Crystal & Symmetry & System & Theory & Remark & Result & experimental value \\
\hline
Sn2S3Te & P3m1 & on the lattice of Mo2S3Te & DFT (LDA) & - & density of states within about 0.2 eV of the Fermi level 0.315 states/eV per atom & - \\
Ni8As6BiSb & Fmm2 & uniaxial strain ε = +1.5% along [001] & SevenNet-l3i5 (machine-learned potential) & - & energy relative to the unstrained cell 0.735 meV/atom; uniaxial stress, positive in tension 1.005 GPa & - \\
MnPtCo2Ni4 & Pmm2 & - & PET-OMat-S (machine-learned potential) & - & formation energy -0.1 eV/atom & - \\
cubic BaZrO3 & - & uniaxial strain ε = +2.4% along [111] & DFT (LDA) & doubtful & static dielectric constant 61 & unstrained BaZrO3 (Pm-3m): static permittivity 43 (ceramic, at 1 MHz) \\
SnGe2SiO8 & P-1 & (001) in-plane biaxial strain of -1% & r2SCAN+rVV10 & - & calculated band gap 2.7 eV & - \\
TaWTe4 & - & 2D sheet & DFT (PBEsol) & - & work function 4.9 eV & - \\
CsNiHfF7 & Cmcm & - & PBE+U & - & lattice constant a 6.536 Å; lattice constant b 11.63 Å; lattice constant c 8.160 Å & - \\
Ga2AsBi & P-4m2 & at 1 GPa & DFT (r2SCAN) & - & lattice constant a 5.249 Å; lattice constant c 3.235 Å; density 7.887 g/cm³; mean distance to the nearest neighbour 2.715 Å; shortest distance from Bi to its first shell of neighbours 2.876 Å; longest distance from Bi to its first shell of neighbours 3.336 Å & - \\
Sc2TeSe & R-3m & - & optB88-vdW & doubtful & mean Fermi velocity 3.143 10⁵ m/s & - \\
In2AlGaO6 & R3 & - & HSE06@PBE & - & calculated band gap 3.7 eV & - \\
HfNbTiN3 & Imm2 & on the lattice of HfZrTiN3 & DFT (PBEsol) & - & mean distance to the nearest neighbour 2.185 Å; mean distance from the Nb site to its 6 nearest neighbours 2.242 Å & - \\
Te2P2O9 & Cc & uniaxial strain ε = +1.5% along [100] & PET-OMat-S (machine-learned potential) & - & volume 14 Å³/atom & unstrained Te2P2O9 (Cc): volume 13.21 Å³/atom (298 K, diffraction) \\